First-principles data

Ag2GeTe3 (Cmc21, no. 36) / GGA-PBEsol / average volume per atom 30.3 Å3/atom
Na2MgTiS4 (I-42m) / HSE06 hybrid DFT / electron effective mass m* 1.37 m_e
Ir2Ni (P-3m1) / r2SCAN+rVV10 / average volume per atom 13.0 Å3/atom
Sc2CuAgTe4 (Ima2) / r2SCAN meta-GGA / direction-averaged hole mass mh (harmonic mean) 0.290 m_e
hcp tantalum (P63/mmc, no. 194) / DFT-LDA (remark: doubtful) / frequency of the lowest Γ-point optical mode (negative values denote imaginary frequencies) -59.91 cm⁻¹
MnSbS2Br (C2/m) / DFT-LDA / average volume per atom 21.4 Å3/atom [lab value: volume = 23.38 Å³/atom (diffraction)]
Co8W2TiTa (P3m1, no. 156) / vdW-DF-cx (remark: doubtful: it includes the strain energy of another functional's geometry) / formation energy per atom -0.17 eV/atom
HgK2GeSe4 (I-42m, no. 121) / TPSS / average volume per atom 28.2 Å3/atom
Ag2BaSiTeS2Se (P1, no. 1) / EV93 / direction-averaged hole mass mh (harmonic mean) 0.387 m_e
Ga2Sc3N5 (I-4m2, no. 119) / GGA-PBEsol / average volume per atom 13.1 Å3/atom
Ni2RhFe7 (P3m1, no. 156) / PET-OMat-S (machine-learned potential) / average volume per atom 11.0 Å3/atom
Ba5In (P4/mmm), +2% uniaxial strain along [100], other dimensions held / r2SCAN meta-GGA / density of states within about 0.2 eV of the Fermi energy 1.443 states/eV per atom / strain energy per atom 1.269 meV/atom / applied uniaxial stress (σ > 0 for tension) 0.463 GPa